compound  symmetry  system  method  remark  result  lab value
Sn3WO6  C2/c  -  r2SCAN+rVV10, without spin-orbit coupling, over all directions  -  mean electron effective mass 1.55 electron masses  -
Rb2PdF5  P4/mmm  -  HSE06  -  birefringence at 193 nm on HSE06's bands 0.805; refractive index at 193 nm on HSE06's bands 1.94  -
CaBeP  P63/mmc  -  r2SCAN  -  spin polarisation of the current, negative for the minority spin 0.00 %; lowest plasma frequency of any direction 3.97 eV; highest plasma frequency of any direction 4.36 eV; resistivity times mean free path 15.7 10⁻¹⁶ Ω m²; resistivity times mean free path, along the best axis 14.5 10⁻¹⁶ Ω m²; resistivity times mean free path, along the worst axis 18.7 10⁻¹⁶ Ω m²  -
In4Te3  Pnnm  -  G0W0 from r2SCAN  -  electrons' onset of fast impact ionisation by G0W0 3.93 eV; calculated band gap by G0W0, as the ionisation rates use it 0.57 eV; holes' onset of fast impact ionisation by G0W0 3.3 eV; lifetime of electrons 15 eV above the conduction bottom by G0W0 0.45 fs  band gap 0.46 eV
VTe2  C2/m  -  r2SCAN+rVV10  -  mean ε2 of the transitions between bands from 800 to 2500 nm 17.0; mean absorption of a small sphere in water from 700 to 1350 nm 5.7 μm² per μm³; mean absorption of a small sphere in water from 400 to 700 nm 15.1 μm² per μm³  -
SrCa3Hf4O12  Pm  -  r2SCANh, of the electrons alone, at long wavelengths  -  birefringence 0.015; refractive index 1.978  -
ThZnAsN  R-3m  -  r2SCAN  -  lattice thermal conductivity in its best direction at 300 K by the Boltzmann equation in r2SCAN 10.05 W/(m K)  -
ZnGa2Te4  I-4  temperature: 300  Boltzmann equation in PET-MAD, on a structure that the potential relaxed and DFT didn't  -  share of the lattice thermal conductivity that is tunnelling between modes at 300 K by the Boltzmann equation in a learned potential 0.62 %; share of the heat-carrying phonons' scattering that is by four-phonon collisions at 300 K by the Boltzmann equation in a learned potential 6.4 %; free path beyond which half of the heat is carried at 300 K by the Boltzmann equation in a learned potential 103.3 nm; lattice thermal conductivity along a at 300 K by the Boltzmann equation in a learned potential 5.91 W/(m K); lattice thermal conductivity along b at 300 K by the Boltzmann equation in a learned potential 5.91 W/(m K); lattice thermal conductivity along c at 300 K by the Boltzmann equation in a learned potential 6.99 W/(m K)  -
BaZn7O8  P3m1  -  HSE06  -  volume 13.2 Å³ per atom  -
Ba3TaP3O  Pnma  -  r2SCAN+rVV10  -  formation energy -1.71 eV per atom  -
SrCu5P2  R-3m  -  r2SCAN  -  density 5.77 g/cm³; energy above competing phases 207 meV/atom; cohesive energy 3.71 eV/atom; states at Fermi level 0.43 per eV per atom  -
SrFeSbO6  P312  -  r2SCAN  -  shear modulus 49 GPa; Young's modulus 128 GPa  -
Sr3As4  Fdd2  -  r2SCAN  -  net magnetic moment 0.00 μB per atom  -
GaSiTe  R-3m  -  ensemble Monte Carlo (on r2SCAN's valleys corrected by HSE06)  with couplings borrowed from higher states  drift velocity of electrons at 20 kV/cm 0.476 10⁷ cm/s  -
Zn3Al2Te6  C2  -  HSEsol  -  calculated least direct gap 2.29 eV; calculated band gap with spin-orbit coupling 2.01 eV; density 5.26 g/cm³; energy above competing phases 11 meV/atom  -
NaCl-type TbS  -  -  r2SCAN  -  bulk modulus 104 GPa  -